First-principles data

| crystal | symmetry | system | measured | functional | heat of formation [eV per atom] |
|---|---|---|---|---|---|
| NaSr2LuSi2O8 | P21/c | - | - | r2SCAN | -3.25 |
| HfMn2Si2 | I4/mmm | - | - | r2SCAN | -0.56 |
| Na4NiO3 | C2/m | - | - | r2SCAN+U | -1.27 |
| Y5Ga2Pb13 | I4/m | no spin | - | r2SCAN | -0.37 |
| Mg2FeH6 | Fm-3m | - | formation enthalpy = -232 kJ/mol (from the van 't Hoff equation) | r2SCAN | -0.32 |
| rhombohedral boron trifluoride (BF3) | R-3c | - | - | HSE06+D3 | -2.93 |
| B2 NiGa | - | - | formation enthalpy = -89.81 kJ/mol (powder, 298 K, direct synthesis calorimetry) | r2SCAN | -0.36 |
| orthorhombic Nb3O7F | Cmm2 | - | - | HSE06 | -2.77 |